Calculations on ScBN2 (P-6m2) with rev-vdW-DF2 (remark: doubtful) yield a density of states within about 0.2 eV of the Fermi level of 0.227 states/eV per atom.
With DFT-PBE, we obtain for SiSeH2 (P4/mmm) (in the SiTeH2 lattice) a density of states within about 0.2 eV of the Fermi level of 0.445 states/eV per atom.
Calculations on Co4HfZrSi4 (Cmmm) (at 10 GPa) with PW91 yield a density of states within about 0.2 eV of the Fermi level of 0.487 states/eV per atom.
Calculations on BiSbSe3 (R3m) (under 2 GPa pressure) with vdW-DF-cx yield a density of states within about 0.2 eV of the Fermi level of 0.217 states/eV per atom.
With DFT-PBEsol, we obtain for vanadium dioxide(R) a density of states within about 0.2 eV of the Fermi level of 0.504 states/eV per atom, a spin polarisation near the Fermi level of 82.57 % and a largest spin moment on one atom of 1.013 μB.
Calculations on CuMn (R-3m) with LDA (VWN) (remark: doubtful) yield a density of states within about 0.2 eV of the Fermi level of 1.212 states/eV per atom and a mean Fermi velocity of 3.286 10⁵ m/s.
With DFT-PBE, we obtain for Cd3B2Sn3C2 (P-6m2) ((0001) plane strained biaxially by +1.6%, remaining dimensions unchanged) (remark: doubtful) a density of states within about 0.2 eV of the Fermi level of 0.240 states/eV per atom and an energy relative to the unstrained cell of 5.757 meV/atom.
With PW91, we obtain for tantalum arsenide (TaAs) (Fm-3m) a density of states within about 0.2 eV of the Fermi level of 0.835 states/eV per atom and a mean Fermi velocity of 5.860 10⁵ m/s.
With DFT-PBEsol, we obtain for MoW3 (P2/m) (applied [001]–[010] shear of +3%) (remark: doubtful: the differences between the cells may be largely numerical noise or rounding) a density of states within about 0.2 eV of the Fermi level of 0.475 states/eV per atom and a mean Fermi velocity of 7.481 10⁵ m/s.
Calculations on aluminum (Al) (Fm-3m) (under 4.5 GPa pressure) with DFT-PBE yield a density of states within about 0.2 eV of the Fermi level of 0.373 states/eV per atom and a mean Fermi velocity of 14.80 10⁵ m/s.
Calculations on CuNb (P-6m2) with SCAN yield a density of states within about 0.2 eV of the Fermi level of 0.757 states/eV per atom and a mean Fermi velocity of 5.251 10⁵ m/s.
Calculations on NbAlPbLaO6 (F-43m) with DFT-PBE yield a density of states within about 0.2 eV of the Fermi level of 0.544 states/eV per atom.
Calculations on Nb2CO (R-3m) with DFT (LDA) yield a density of states within about 0.2 eV of the Fermi level of 0.300 states/eV per atom and a mean Fermi velocity of 7.212 10⁵ m/s.
With DFT-PBEsol, we obtain for VHI (P63/mmc) a density of states within about 0.2 eV of the Fermi level of 1.247 states/eV per atom, a spin polarisation near the Fermi level of 100 % and a largest spin moment on one atom of 2.774 μB.
Calculations on Ag5CuGaSn (Pmm2) with revPBE yield a density of states within about 0.2 eV of the Fermi level of 0.277 states/eV per atom.
Calculations on Al2CaSrO6 (P4/mmm) (in the SrCaFe2O6 lattice) with PBEsol+U yield a density of states within about 0.2 eV of the Fermi level of 0.642 states/eV per atom.
With DFT-PBE, we obtain for GeNiSi (F-43m) a density of states within about 0.2 eV of the Fermi level of 0.341 states/eV per atom and a mean Fermi velocity of 7.733 10⁵ m/s.
With DFT-PBEsol, we obtain for ZnCuHf2Si4 (P-4m2) a density of states within about 0.2 eV of the Fermi level of 0.146 states/eV per atom.
Calculations on Co (Fm-3m) (-1.2% biaxial strain in the (001) plane) with PW91 yield a density of states within about 0.2 eV of the Fermi level of 1.181 states/eV per atom, a mean Fermi velocity of 3.701 10⁵ m/s, a spin polarisation near the Fermi level of -73.91 % and a largest spin moment on one atom of 1.727 μB. As measured, Co (cubic close-packed (fcc), nanocrystalline, Fm-3m) has an ordered moment of 1.8 μB (film, 21.6 nm, for Co, 300 K, SQUID magnetometry).
With DFT-PBEsol, we obtain for MoHfN2 (P-6m2) (+1% (0001) biaxial strain) a density of states within about 0.2 eV of the Fermi level of 0.623 states/eV per atom, an energy relative to the unstrained cell of 3.351 meV/atom and a mean in-plane stress, positive in tension of 5.056 GPa.
With WC, we obtain for delta-Al3Ni2 (P-3m1) a density of states within about 0.2 eV of the Fermi level of 0.263 states/eV per atom.
With DFT-PBEsol, we obtain for Sn2CuAg5 (Pm) (uniaxial ε_[100] = +1%, ε_⊥ = 0) a density of states within about 0.2 eV of the Fermi level of 0.272 states/eV per atom, an energy relative to the unstrained cell of 0.779 meV/atom and a uniaxial stress, positive in tension of 1.397 GPa.
Calculations on a sheet of NbSe2 (+2% uniaxial strain along a shortest lattice vector) with DFT-r2SCAN yield a density of states within about 0.2 eV of the Fermi level of 0.672 states/eV per atom, an energy relative to the unstrained cell of 2.911 meV/atom and a uniaxial stress, positive in tension of 1.473 N/m.
Calculations on HfZr (P-6m2) with DFT-PBE yield a density of states within about 0.2 eV of the Fermi level of 0.891 states/eV per atom and a mean Fermi velocity of 3.326 10⁵ m/s.